Simulation summary

Ti₃VMo in C2/m was studied in r2SCAN meta-GGA, where its mass density equals 5.99 g/cm3, its energy relative to the most stable decomposition products equals 16 meV/atom, its cohesive energy equals 4.91 eV atom⁻¹ and its N(E_F) equals 1.08 per eV per atom.
Within r2SCAN+rVV10, CuNbTe₂ in P2₁/m is found to have a specific surface energy of the easiest face in its most favourable termination of 0.39 J m⁻² and a work function ϕ of the energetically favoured termination of the easiest-to-form crystal face of 4.62 eV.
Within HSE06+D3, BaSn₂Br₆ in P-31m is found to have an E_form of -1.31 eV atom⁻¹.
Within r2SCAN meta-GGA, the (100) surface plane of La₂Si₃O₉ in C2/c is found to have a specific surface energy of 0.49 J m⁻².
Within HSE06 hybrid DFT, Tl₂BeGeTe₄ in I-42m is found to have a calculated band gap E_g of 0.79 eV.
Ca₈NbMo₁₅O₃₂ in C2/m was studied in r2SCAN+U, where its max. atomic moment equals 1.77 Bohr magnetons and its magnetic polarization J equals 0.11 T.
Within r2SCAN meta-GGA, Ir2B in P63/mmc is found to have a mass density of 18.48 g/cm3, an energy relative to the most stable decomposition products of 47 meV/atom, a cohesive energy of 6.97 eV atom⁻¹ and a N(E_F) of 0.60 per eV per atom.
Within r2SCAN meta-GGA, VCo in Cmmm (NM calculation) is found to have a mass density of 7.97 g/cm3, a cohesive energy of 4.71 eV atom⁻¹ and a N(E_F) of 1.226 per eV per atom.
Within derived from HSE06, and from the study of doping limits (r2SCAN+rVV10, against HSE06's band edges), ordered MgSe₀.₇₅S₀.₂₅ in R3m is found to have a doping-limit window width of 3.99 eV.
Gd₆Zn₂₃ in Fm-3m was studied in r2SCAN meta-GGA, where its E_form equals -0.33 eV atom⁻¹.
Within HSEsol, Mg₃Cd₈ZnTe₁₂ in P1 is found to have a calculated band gap E_g of 1.95 eV.
The (001) surface plane of SrSiO₃ in P-1 was studied in band alignment in G0W0 (on r2SCAN's bands), where its quasiparticle ionisation energy (IE) from G_0W_0 equals 7.88 eV and its electron affinity χ of the lowest-energy surface from G_0W_0 equals 0.26 eV.
Within HSE06 hybrid DFT, Sr₃SnH₂ in Cmcm is found to have a calculated min. direct gap of 0.57 eV, a mass density of 3.92 g/cm3 and an energy relative to the most stable decomposition products of -1 meV/atom.
Within r2SCAN meta-GGA, CaReB4 in Cmmm is found to have a cell volume per atom of 10.3 Å^3/atom.
Within r2SCAN meta-GGA, a V_{Ga}[0] center in La₄Ga₂O₉ cuspidine (at the Ga-rich extreme) is found to have a formation enthalpy of 7.66 eV.
ordered Hf₂.₅Zr₁.₅N in Ibam was studied in r2SCAN meta-GGA, where its modulus of rigidity equals 44 GPa and its tensile modulus equals 120 GPa.
Within r2SCAN+rVV10, Nd₄O₄S₃ in Amm2 is found to have a mass density of 5.93 g/cm3 and an energy relative to the most stable decomposition products of 10 meV/atom.
Fe31RhPd32 in I4/mmm was studied in r2SCAN meta-GGA, where its max. atomic moment equals 3.31 Bohr magnetons, its magnetic polarization J equals 1.46 T, its abs(P(E_F)) equals 56 % and its E(lowest non-FM order) − E(FM) equals 16 meV per magnetic atom.
Within r2SCAN meta-GGA, FeBeB in Pnma is found to have a modulus of rigidity of 122 GPa and a tensile modulus of 296 GPa.
AgMg2AlS4 in I-42m was studied in G0W0 with spin-orbit coupling, where its calculated band gap E_g equals 4.09 eV.
Within r2SCAN+rVV10, NaCu₃Se₂ in C2/m is found to have an E_form of -0.43 eV atom⁻¹.
The (110) surface plane of ScZrRu₂ in Fm-3m was studied in the study of adsorption in BEEF-vdW (on RPBE's structures), where its BEEF-vdW ensemble standard deviation of the CO adsorption energy equals 0.20 eV.
The (100) surface plane of Sr₃Nb₄O₁₂ in Im-3m was studied in r2SCAN meta-GGA, where its CH₄ adsorption energy ΔE_ads in the molecular state from r2SCAN equals -0.20 eV.
La₄N₃ in R-3m was studied in r2SCAN+D4 (remark: the magnetic order is undecided), where its total magnetic moment per atom equals 0.06 μB/atom.
Within r2SCAN+U ΔSCF, Ca₄LaO(BO₃)₃ in Cm (site: Ca1) is found to have a Stokes shift ΔS of Eu²⁺ of 1.04 eV.
Within r2SCAN+rVV10, the (100) surface plane of Cs₈AgCu₁₆V₇Se₃₂ in P1 is found to have a specific surface energy of 0.42 J m⁻².
Within r2SCAN meta-GGA, V₈N in P4₂/mnm is found to have a modulus of rigidity of 67 GPa and a tensile modulus of 183 GPa.
Zr3NbN2 in Cmcm was studied in r2SCAN meta-GGA, where its total magnetic moment per atom equals 0.00 μB/atom.
Within r2SCAN meta-GGA, α-TeO₂ in P4₁2₁2 (NM calculation) is found to have an E_form of -1.06 eV atom⁻¹. In experiments on TeO2 (P41212), the formation enthalpy is -77.1 kcal/mol (298 K).
Within r2SCAN meta-GGA, the (113) surface of SrZn4Ge3 in P4/mmm is found to have a specific surface energy of 0.72 J m⁻².
Within the study of adsorption in BEEF-vdW (on RPBE's structures), the (010) surface plane of Sc₇Sb₂Te₂ in Imm2 is found to have a BEEF-vdW ensemble uncertainty in the O adsorption energy of 0.42 eV.
Within HSE06 hybrid DFT, chalcopyrite CdSiAs₂ is found to have a calculated min. direct gap of 1.44 eV and a mass density of 5.03 g/cm3. In experiments on it, the band gap is 1.6 eV and the density is 5.12 g/cm³ (chalcopyrite, X-ray density, X-ray diffraction).